| formula | space group | case | measured | theory | result |
|---|---|---|---|---|---|
| L12 LaPd3(111) surface | - | slab: large | - | the study of adsorption in BEEF-vdW (on RPBE's structures) | Bayesian error estimate σ for the adsorption energy of hydrogen (BEEF-vdW) 0.11 eV; Bayesian error estimate σ for the adsorption energy of sulfur (BEEF-vdW) 0.27 eV; BEEF-vdW ensemble standard deviation of E_ads(H) − E_ads(S) 0.20 eV |
| rhombohedral Ag2Zn(CO3)2 | R-3, rhombohedral | - | - | HSE06 | volume per atom 11 Å^3/atom |
| orthorhombic CuRhSnS4(121) surface | Imma, orthorhombic | - | - | r2SCAN | surface energy σ 0.7 J m⁻² |
| Y2Pt3Cu | P63/mmc | (11-20) surface | - | r2SCAN | E_vac − EF 4.0 eV |
| monoclinic Pb7Ti16SnO48 | C2/m, monoclinic | - | - | B3LYP | magnetization M 0.0 Bohr magnetons per atom |
| Er3Pd2CuIn3 | P-62m | - | - | r2SCAN | shear modulus 44 GPa; tensile modulus 113 GPa |
| orthorhombic TiRhSi(201) surface | Pnma, orthorhombic | - | - | r2SCAN | surface energy σ 2.4 J m⁻² |
| Sr2NiMoO6 | I4/m | - | formation enthalpy = -2418 kJ/mol (powder, 298.15 K, drop solution calorimetry) | r2SCAN | E_form -2.5 eV/atom |
| monoclinic K3Bi2(10-1) surface | C2/c, monoclinic | - | - | r2SCAN+rVV10 | surface energy σ 0.4 J m⁻² |
| cubic Ba8LaZr6TaO24 | Pm-3m, cubic | - | - | r2SCAN0 | volume per atom 15 Å^3/atom |
| tetragonal TlCa2Pb2Te5 | I4/mmm, tetragonal | - | - | r2SCAN | shear modulus 20 GPa; tensile modulus 52 GPa |
| triclinic Ag12Zn11In12HfSe36 | P1, triclinic | - | - | r2SCAN+rVV10 | magnetization M 0.0 Bohr magnetons per atom |
| PbCd12Zn3Se16 | I-43m | - | - | r2SCAN+rVV10 | E_form -0.7 eV/atom |
| monoclinic ordered Sb2Te1.5S1.5 | Cm, monoclinic | - | - | HSE06 | calculated energy gap 0.4 eV |
| orthorhombic Li3BS3 | Pnma, orthorhombic | - | - | r2SCAN | ρ 1.68 g cm⁻³; formation energy ΔEcp relative to the most competing phases -6 meV/atom; cohesive energy of the solid 4.01 eV/atom |
| Zn5Se4S | I-4 | - | - | r2SCAN+rVV10 | volume per atom 22 Å^3/atom |
| Bi2OS2 | C2/m | - | - | r2SCAN+D4 | incompressibility 30 GPa |
| NiAs-type ZrTe | - | - | - | r2SCAN | ρ 7.53 g cm⁻³; formation energy ΔEcp relative to the most competing phases 82 meV/atom; cohesive energy of the solid 4.94 eV/atom; D(EF) 0.38 per eV per atom |
| tetragonal MoBe12(101) surface | I4/mmm, tetragonal | - | - | r2SCAN | surface energy σ 2.4 J m⁻² |
| monoclinic LaGeSe3 | P21/c, monoclinic | - | - | G0W0@r2SCAN (with r2SCAN's spin-orbit coupling added) | calculated spin-orbit-corrected G0W0 minimum direct gap 3.15 eV; calculated energy of the minimum direct gap above Eg in G₀W₀ with SO coupling 0.44 eV |
| orthorhombic MgNi2Bi4 | Cmcm, orthorhombic | - | - | HSE06 with spin-orbit coupling | decrease in the HSE06 bandgap on including SOC 0.00 eV |
| rhombohedral Nb2W3Mo2 | R-3m, rhombohedral | - | - | r2SCAN, from the Fermi surface | mean free-carrier plasma frequency ωpl 6.51 eV |
| orthorhombic VFeAs2 | Pbcn, orthorhombic | - | - | r2SCAN | ρ 7.03 g cm⁻³; formation energy ΔEcp relative to the most competing phases 21 meV/atom; cohesive energy of the solid 4.13 eV/atom; D(EF) 0.39 per eV per atom |
| orthorhombic MnNiGe | - | - | - | r2SCAN | E_form -0.3 eV/atom |
| CdSb4Te7 | P-3m1 | - | - | HSE06+D3 | calculated energy gap 0.2 eV |
| MgZn7In8Al8O32 | Fmm2 | - | - | r2SCANh | calculated Eg (with SOC) 3.23 eV; ρ 5.52 g cm⁻³; formation energy ΔEcp relative to the most competing phases 97 meV/atom |
| WMoB | Fmmm | - | - | r2SCAN | volume per atom 12 Å^3/atom |
| tetragonal Hf4TiN4 | I4/m, tetragonal | - | - | r2SCAN+rVV10 | E_form -1.8 eV/atom |
| hexagonal BaAg3Cd2(30-31) surface | P6/mmm, hexagonal | - | - | r2SCAN | surface energy σ 0.7 J m⁻² |
| MgRh2Ge | Fm-3m | (221) surface | - | r2SCAN | E_vac − EF 4.0 eV |
| orthorhombic LaCu4Si2(041) surface | Cmmm, orthorhombic | - | - | RPBE | energy of adsorption of NH (GGA-RPBE) -0.28 eV; energy of adsorption of NH2 (GGA-RPBE) -0.17 eV; E_ads(NH) − E_ads(NH2) (RPBE) -0.11 eV |
| orthorhombic AgZn3InS5 | C2221, orthorhombic | - | - | HSE06 | calculated energy gap 2.3 eV |